compound	space group	experiment	theory	mean atomic volume [Å^3/atom]
Mg₂RhCuSb₂	P4̄m2, tetragonal	-	r2SCAN+rVV10	19.6
La₇Ni₈ScO₁₆(O₂)₈	P1, triclinic	-	r2SCAN+U	12.6
KHf2N3	I4/mmm	-	r2SCAN	15.3
Hf₁₂InPbGe₄C₆	P6̄, hexagonal	-	r2SCAN	16.5
KGa₂Ge	P4/nmm, tetragonal	-	r2SCAN+rVV10	22.8
Mg₇Ni₄V₄O₁₇	P1, triclinic	-	HSE06	9.8
Cu₃B₅O₉	P2₁2₁2₁, orthorhombic	-	r2SCAN	9.1
alpha-tungsten diphosphide	-	volume 14.60 Å³/atom (diffraction)	r2SCANh	14.6
CuBi	Pmma, orthorhombic	-	optB86b-vdW	21.7
Ba₆Ti₄O₁₃(O₂)	P4/nmm, tetragonal	-	r2SCAN+rVV10	13.9
Ti₂₈Au₁₂Si₂C₂₁	P1, triclinic	-	r2SCAN	12.7
zinc-blende beryllium monosulfide	-	-	r2SCAN	14.4
Bi₂Cr₃O₁₂	C2/c, monoclinic	-	r2SCAN+rVV10	13.1
Li4HgCdSn2S8	Pm	-	r2SCAN+rVV10	22.5
Li₂MgZrO₄	I4̄m2, tetragonal	-	HSE06	9.9
Lu₆Nb₂C₇	Fm3̄m, cubic	-	r2SCAN	14.2